Formula	Symmetry	System	Theory	Computed bandgap [eV]	experimental value
niobium cobalt selenide NbCoSe$_2$	P$\bar{4}$m2	-	HSE06	0.00	-
C$_{13}$H$_9$NSe	P2$_1$2$_1$2$_1$	at 2 GPa	r²SCAN+D4	2.42	-
manganese ruthenium bromide MnRuBr$_6$	C2/m	on the lattice of CuRuBr6	vdW-DF2	0.00	-
Ba2HgAs2	Cmc21	-2.4% biaxial strain in the (001) plane	M08-SO	1.79	-
CoNiGeSi$_3$	R3m	-	HSE12+SOC	0.00	-
Rb$_2$LiNF$_6$	Fm$\bar{3}$m	-	HSE06	4.09	-
MgZn$_6$S$_6$Se	R3m	-2% biaxial strain in the (0001) plane	HSE06	2.77	-
intermetallic Mn$_5$In	Cmmm	+2% uniaxial strain along [010]	PBEsol+DMFT	0.00	-
zinc aluminum selenide ZnAl$_2$Se$_4$	R$\bar{3}$m	+3% biaxial strain in the (0001) plane, other dimensions held	HSE06+D3	1.67	unstrained ZnAl2Se4 (I-4): band gap = 3.52 eV (13 K, optical energy gap)
ZnAl2S2TeSe	P1	-	PBEsol+U	2.07	-
intermetallic CoAuCu$_3$In	P3m1	-	HSEsol	0.00	-
magnesium cadmium tungsten nitride MgCd$_2$WN$_4$	I$\bar{4}$2m	-	HSE06	2.38	-
CS2	P42/mnm	-	rVV10	2.59	-
Cu$_2$HgSiS$_3$Se	Cm	-	M11	5.82	-
Ir3Pd5	P4/mmm	-	WC	0.00	-
KS	P63/mmc	started as NiAs type	r2SCAN	0.00	-
TeSe$_3$O	P1	+3% uniaxial strain along [010]	HSE06	1.82	-
beryllium cadmium zinc sulfide BeCd$_3$Zn$_6$S$_{10}$	Pm	-	revPBE0	3.52	-
intermetallic Ru$_4$Ni$_5$Pt	Amm2	-	PBEsol	0.00	-
Ba$_3$GeO	Pm$\bar{3}$m	on the lattice of Ba3SnO	LDA	0.00	unstrained Ba3GeO (orthorhombic inverse perovskite, Pnma): band gap = 0.58 eV (ceramic, 300 K, diffuse reflectance)
La8Pt2Se2TeS3	C2/m	-0.75% biaxial strain in the (100) plane	HSE06	0.00	-
intermetallic LaFe$_4$Al$_8$	I4/mmm	-1.5% biaxial strain in the (001) plane	PBEsol	0.00	-
vanadium ruthenium germanide V$_5$RuGe$_2$	P$\bar{4}$m2	-2.4% uniaxial strain along [100], other dimensions held	HSE03	0.00	-
intermetallic Pd$_2$CoIn	P4/mmm	-	r²SCAN+SOC	0.00	-